YMn₂Si₂ (Fmmm) was studied in r2SCAN+rVV10, where its V/N equals 16 Å³ per atom. BaPd₂Ga (R3̄m) was studied in r2SCAN+rVV10, where its V/N equals 23 Å³ per atom. Na₂Ba₂BiSb (P4̄m2) was studied in r2SCAN+D3(BJ)-ATM, where its V/N equals 42 Å³ per atom. SrAuSi3 (I4mm) was studied in SOGGA, where its V/N equals 19 Å³ per atom. In₃AlTe₆ (R3) was studied in DFT-HSE06, where its V/N equals 31 Å³ per atom. Within DFT-PBEsol, HgMg₃STe₃ (Amm2) is found to have a V/N of 31 Å³ per atom. Within HISS, Mg₄LaAl₃ (P4/mmm) is found to have a V/N of 24 Å³ per atom. Experiment gives unstrained AlN (P63mc) a volume of 10.43 Å³/atom (diffraction). Within DFT (LDA), wurtzite AlN (P63mc) (-1% uniaxial strain along [0001]) is found to have a V/N of 10 Å³ per atom. AgSi₂P₃ (Imm2) was studied in DFT-PBEsol, where its V/N equals 19 Å³ per atom. Within DFT-r2SCAN, Y2C3N6 (C2/m) (+2.4% biaxial strain in the (001) plane) is found to have a V/N of 13 Å³ per atom. Experimentally, NbNi3 (I4/mmm) has a volume of 12.14 Å³/atom (diffraction). gamma''-NbNi₃ was studied in PET-OMat-S (machine-learned potential), where its V/N equals 12 Å³ per atom. Within DFT-HSE06, Rb₂KTlBr₄ (P2/m) is found to have a V/N of 40 Å³ per atom. SnNbAsO6 (P312) was studied in SOGGA, where its V/N equals 12 Å³ per atom. Within DFT-HSE06, CoIrSb2Te2 (P21) is found to have a V/N of 21 Å³ per atom. Cu₃Zn₅ (Cmmm) was studied in MACE-MPA-0 (machine-learned potential), where its V/N equals 13 Å³ per atom. Within optB88-vdW, YbPdAu₄ (F4̄3m) is found to have a V/N of 19 Å³ per atom.